| Crystal | Symmetry | System | Functional | E_form [eV atom⁻¹] | experiment |
|---|---|---|---|---|---|
| Zn0.75Cd0.25SnAs2 | I-42d, tetragonal | randomly mixed alloy | r2SCAN+rVV10 | -0.2 | - |
| β′-MoO3 | - | - | r2SCAN | -2.1 | MoO3 (Pnma): formation enthalpy = -745.3 kJ/mol, or -1.931 eV/atom (298 K, Kubaschewski thermochemical tables) |
| SmScHgTl | F-43m | - | r2SCAN | -0.5 | - |
| LuCo0.25Ni0.75O3 | Pnma, orthorhombic | randomly mixed alloy | r2SCAN+U | -2.5 | - |